1. La5Y6Sc [C2/m]: r²SCAN states at the Fermi level per eV per atom of its element (La 5d) 0.90, states at the Fermi level per eV per atom of its element (La 4f) 0.11, states at the Fermi level per eV per atom of its element (Y 4d) 0.80, states at the Fermi level per eV per atom of its element (Sc 3d) 1.03
2. ScMg3Zn8 [R3m]: r²SCAN absorption of a small sphere in water (400 to 700 nm) 10 μm²/μm³, absorption of a small sphere in water (700 to 1350 nm) 3.0 μm²/μm³
3. olivine-type CaMgGeO4: r2SCAN shifted to the HSE06 gap refractive index at 589 nm (along a) 1.71, refractive index at 589 nm (along b) 1.71, refractive index at 589 nm (along c) 1.75
4. BaAu2SiTe4 [I-42m]: r2SCAN+rVV10 unscreened plasma energy of free electrons 1.51 eV, least unscreened plasma energy over polarisations 0.93 eV, lowest plasmon 12.89 eV, interband onset 0.53 eV, sunlight absorbed by an opaque piece 64 %, daylight through a 10 nm film 34 %
5. Ti4NiZn3 [P4/mmm]: r²SCAN states at the Fermi level 0.40 per eV per atom
6. MgZr6Bi2 [P-62m]: r²SCAN interband ε2 (3 eV) 12, interband ε2 (5 eV) 9.0
7. LaCuPO [P4/nmm]: r²SCAN states at the Fermi level per eV per atom of its element (La 5d) 0.095, states at the Fermi level per eV per atom of its element (La 4f) 0.043, states at the Fermi level per eV per atom of its element (Cu 3d) 0.32, states at the Fermi level per eV per atom of its element (P 3p) 0.85, states at the Fermi level per eV per atom of its element (O 2p) 0.035
8. Mn2Am3Sb3O14 [R-3m]: r2SCAN+U electrons per atom (filled shells, Sb 5s) 0.7, band centre from the valence band top (filled shells, Sb 5s) -10.17 eV, electrons per atom (filled shells, Sb 5p) 1.1, band centre from the valence band top (filled shells, Sb 5p) -6.95 eV, electrons per atom (filled shells, O 2p) 5.0, band centre from the valence band top (filled shells, O 2p) -4.60 eV
9. D03 Fe3Ge: r2SCAN + spin-orbit coupling spin magnetisation 1.77 T; vs experiment: saturation moment per atom = 1.323 μB (saturation magnetisation)
10. Au6GaAl2 [C2/c]: r²SCAN states at Fermi level with spin-orbit coupling 0.30 per eV per atom
11. AgInP2O7 [P21/c]: r2SCAN shifted to the HSE06 gap onset of direct absorption at 1 per μm 5.57 eV, computed onset above band gap 1.08 eV, onset of direct absorption at 10 per μm 7.23 eV, direct absorption at 589 nm 0.00 per μm, efficiency of an ideal solar cell 0.5 μm thick by direct absorption 0.0 %
12. La2RhPt [P21/m]: r²SCAN reflectance (450 nm) 56 %, reflectance (550 nm) 56 %, reflectance (633 nm) 53 %, reflectance (650 nm) 53 %
13. Co2NiCu [R-3m]: r²SCAN mean Bader basin volume (Co) 10.9 Å³, mean Bader basin volume (Ni) 10.8 Å³, mean Bader basin volume (Cu) 11.1 Å³
14. Zn11InGa [C2/m]: r²SCAN interband ε2 (0.5 eV) 170, interband ε2 (0.75 eV) 119, interband ε2 (1 eV) 84, interband ε2 (1.25 eV) 63, interband ε2 (1.5 eV) 45, interband ε2 (2 eV) 25
15. CoNi6Cu2 [P-6m2]: r²SCAN mean Bader charge (Co) 0.13 e, mean Bader charge (Ni) -0.03 e, mean Bader charge (Cu) 0.03 e
16. K3Ba2NpS6 [C2/m]: r2SCAN+rVV10 field gradient Vzz (Ba) 7.55 ×10²¹ V/m², field gradient's asymmetry (Ba) 0.00, quadrupole coupling size (Ba) 43.1 MHz, highest NQR line (Ba) 21.6 MHz